With HSE06 hybrid DFT, we obtain for Bi2Ge3O9 (space group P63/m, no. 176) a computed maximum gap around the Fermi energy of 4.678 eV and a computed energy of the lowest unoccupied state relative to the highest occupied state of 4.678 eV.
With r2SCAN meta-GGA, we obtain for O-site N (site 2 of 3) in PbTiSr2O6 (space group P21/c, no. 14) (1 out of 24) a computed maximum gap around the Fermi energy of 1.284 eV and a computed energy of the lowest unoccupied state relative to the highest occupied state of 1.284 eV.
Calculations on Pb6SSe4Te (space group P1, no. 1) with HSE06 hybrid DFT yield a computed maximum gap around the Fermi energy of 0.698 eV and a computed energy of the lowest unoccupied state relative to the highest occupied state of 0.698 eV.
Calculations on Y2I3 (space group C2/m) with optB86b-vdW yield a computed maximum gap around the Fermi energy of 0.476 eV and a computed energy of the lowest unoccupied state relative to the highest occupied state of 0.476 eV.
Calculations on barium hexafluorostannate (space group Fm-3m, no. 225) with HSE12 yield a computed maximum gap around the Fermi energy of 8.783 eV and a computed energy of the lowest unoccupied state relative to the highest occupied state of 8.783 eV.
With HSE06 hybrid DFT, we obtain for PdKRbBr4 (space group Pmmm, no. 47) a computed maximum gap around the Fermi energy of 2.726 eV and a computed energy of the lowest unoccupied state relative to the highest occupied state of 2.726 eV.
With SCAN0, we obtain for Bi-site Nb in Bi2MgO6 (space group P42/mnm, no. 136) (1 out of 8) a computed maximum gap around the Fermi energy of 2.292 eV and a computed energy of the lowest unoccupied state relative to the highest occupied state of 2.292 eV. Experiment gives undoped Bi2MgO6 (P42/mnm) an optical gap of 1.61 eV (diffuse reflectance).
Calculations on Zn2CdS2Se (space group Cm, no. 8) with DFT (PBEsol) yield a computed maximum gap around the Fermi energy of 1.185 eV and a computed energy of the lowest unoccupied state relative to the highest occupied state of 1.185 eV.
With SOGGA, we obtain for SnCd9Se8 (space group R3m, no. 160) (well-separated dopants) (remark: doubtful: the moment doesn't fit the electron count, so bands are partly filled on this k-mesh) a computed maximum gap around the Fermi energy of 0.206 eV and a computed energy of the lowest unoccupied state relative to the highest occupied state of 0.000 eV.
Calculations on Hf2PbBaO6 (space group Amm2, no. 38) with BEEF-vdW yield a computed maximum gap around the Fermi energy of 3.855 eV and a computed energy of the lowest unoccupied state relative to the highest occupied state of 3.855 eV.
With HSE06 hybrid DFT, we obtain for a neutral missing Mo atom in calcium molybdate (space group I41/amd, no. 141) (48 atoms/cell) a computed maximum gap around the Fermi energy of 2.769 eV, a computed energy of the lowest unoccupied state relative to the highest occupied state of 2.769 eV, a total spin moment m_s of the cell of 6 μB and a largest atomic spin magnetic moment of 1.428 μB. Measurements on undoped CaMoO4 (I41/a) find a band gap of 3.87 eV (powder, optical band gap).
Calculations on a neutral Cd-on-Hg antisite (site 1 of 2) in Cd2Hg2ZnS5 (space group Cm) (50-atom cell) with DD-r²SCANH yield a computed maximum gap around the Fermi energy of 1.803 eV and a computed energy of the lowest unoccupied state relative to the highest occupied state of 1.803 eV.
With HISS, we obtain for neutral Se on the S site in a sheet of ZnPSeS2 (30 atoms/cell) a computed maximum gap around the Fermi energy of 3.490 eV and a computed energy of the lowest unoccupied state relative to the highest occupied state of 3.490 eV.
With HSE06 hybrid DFT, we obtain for Nb substituting for V in CaV2O6 (space group C2/m) (1 in 6) a computed maximum gap around the Fermi energy of 4.444 eV and a computed energy of the lowest unoccupied state relative to the highest occupied state of 4.444 eV.
Calculations on FrBrCl3 (space group P1) with TASK yield a computed maximum gap around the Fermi energy of 3.031 eV and a computed energy of the lowest unoccupied state relative to the highest occupied state of 3.031 eV.
Calculations on antimony selenoiodide (space group P21/c, no. 14) with HSE06@PBE yield a computed maximum gap around the Fermi energy of 1.913 eV and a computed energy of the lowest unoccupied state relative to the highest occupied state of 1.913 eV. When SbSeI (Pnma) is measured, the band gap is 1.7 eV (powder, diffuse reflectance).